Q: What does LDA give for orthorhombic ZnSiN2 [Pna2_1, orthorhombic] (at a pressure of 5 GPa)?
A: The mean electron effective mass is 0.37 m_e.

Task: estimate the PBEsol result for ordered Ta0.75Nb0.25C [Cmmm, orthorhombic].
Answer: lattice constant a 6.284 Å, lattice constant b 8.876 Å, lattice constant c 3.146 Å, density 12.94 g/cm³, mean distance to the nearest neighbour 2.216 Å and shortest distance from Nb to its first shell of neighbours 2.226 Å

When Co3S4 (Fd-3m) is measured, the volume is 14.91 Å³/atom (diffraction).
Task: estimate the RPBE result for Co3S4 [Fd-3m].
Answer: volume 14.9 Å³/atom

Task: estimate the PBEsol result for Co7Ni [Pmm2, orthorhombic] (biaxially strained by +1.5% in the (001) plane, cell otherwise fixed).
Answer: density of states within about 0.2 eV of the Fermi level 0.863 states/eV per atom, spin polarisation near the Fermi level -62.73 %, largest spin moment on one atom 1.624 μB, energy relative to the unstrained cell 7.624 meV/atom and mean in-plane stress, positive in tension 7.612 GPa

Task: estimate the HSEsol result for a sheet of ordered MoS1.5Se0.5 (remark: doubtful).
Answer: ionization energy 6.00 eV

Q: What does PBEsol give for GeTeO4 [Cmmm] (at 20 GPa)?
A: The calculated smallest direct gap is 1.615 eV.

Task: estimate the PBEsol result for HfTi2VSe8 [P2/m, monoclinic].
Answer: mean distance from the Se site to its 3 nearest neighbours 2.537 Å

Experiment gives unstrained BN (hexagonal, P63/mmc) a highest zone-centre phonon of 1370 cm⁻¹ (Lorentz oscillator parameters from literature infrared data).
Q: What does GFN1-xTB (tight binding) give for h-BN (+2% axial strain along [1-100] at fixed cross-section) (remark: without LO-TO splitting)?
A: The highest zone-center phonon frequency is 1209 cm-1.

Q: What does LAK give for KInBr2 [P-3m1, trigonal] (remark: doubtful)?
A: The hole mass (harmonic mean over directions) is 1.652 m_e.

Q: What does PBEsol give for Ti2V2CN [C2/m, monoclinic]?
A: The density of states within about 0.4 eV of the Fermi level is 0.618 states/eV per atom.

Task: estimate the PBEsol result for Pt2NCl [P-4m2, tetragonal] (remark: without LO-TO splitting).
Answer: highest zone-center phonon frequency 739 cm-1

Q: What does LDA give for TiMg [P4/mmm, tetragonal] (remark: doubtful)?
A: The energy relative to the CuPt type structure is 43.43 meV/atom.

Measurements on ZnCl2 (P21/c) find a volume of 25.10 Å³/atom (diffraction).
Task: estimate the PBEsol result for ZnCl2 [Pnnm, orthorhombic].
Answer: volume 20.3 Å³/atom

Q: What does PBEsol give for Sc2LuAlO6 [P-6m2, hexagonal]?
A: The mean electron effective mass is 0.59 m_e.

Task: estimate the PBE result for Cu2Ta2O7 [C2, monoclinic].
Answer: density 4.897 g/cm³, mean distance to the nearest neighbour 1.864 Å, lattice constant a 9.445 Å, lattice constant b 8.470 Å, lattice constant c 5.988 Å and β of the conventional cell 121.7 °

Q: What does r2SCAN give for MgSnSi2O7 [C2, monoclinic]?
A: The mean electron effective mass is 0.46 m_e.